(11-20) NiPd surface in P-6m2, 5.3 Å film
functional: DFT (PBEsol)
magnetization M: 0.55 μB/atom

1T-chromium ditelluride in P-3m1, nanosheet, 2 layers
functional: rVV10
magnetization M: 0.83 μB/atom

MnNb, (010)-cut slab, about 11 Å thick ({110} on the underlying cubic axes)
functional: vdW-DF-cx
magnetization M: 0.35 μB/atom

(10-10) Co2Rh surface in P-3m1, 8.9 Å film
functional: r2SCAN meta-GGA
magnetization M: 1.49 μB/atom

W2CuNa2O8 in P-1
functional: DFT (PBE)
remark: doubtful
magnetization M: 0.08 μB/atom

(10-10) PdMnGe surface in P-62m, 10.2 Å film
functional: r2SCAN meta-GGA
magnetization M: 1.26 μB/atom

ferrous chloride in R-3m
functional: rev-vdW-DF2
magnetization M: 1.33 μB/atom
measured: saturation moment per atom = 1.467 μB (single crystal, in a saturating field, 4.2 K, saturation magnetisation above the metamagnetic transition)

(0001) Fe6LiGe4 surface in R-3m, 6.4 Å film
functional: DFT-LDA
magnetization M: 0.92 μB/atom

face-centered cubic cobalt
functional: DFT (PBE)
magnetization M: 1.64 μB/atom
measured: saturation moment per atom = 1.7 μB (fcc, approximate value)

CoPtAl2 in P4/mmm, (110) surface, 4.2 Å film
functional: DFT-LDA
magnetization M: 0.00 μB/atom

MnS2 in Pnma
functional: DFT (PBE)
remark: not the ground state
magnetization M: 0.86 μB/atom

nickel phosphorus triselenide, nanosheet
functional: optB86b-vdW
remark: not the ground state
magnetization M: 0.29 μB/atom

(001) CoRuSi2 surface in P21, 13.7 Å film
functional: DFT (PBE)
magnetization M: 0.07 μB/atom

(111) nickel surface in Fm-3m, 4.0 Å film
functional: DFT (PBEsol)
magnetization M: 0.66 μB/atom

PtNi3Co4B4 in Amm2
functional: DFT (PBEsol)
magnetization M: 0.25 μB/atom

NiAs-type MnSb in P63/mmc, (10-10) surface, 10.6 Å film
functional: DFT (PBEsol)
magnetization M: 1.67 μB/atom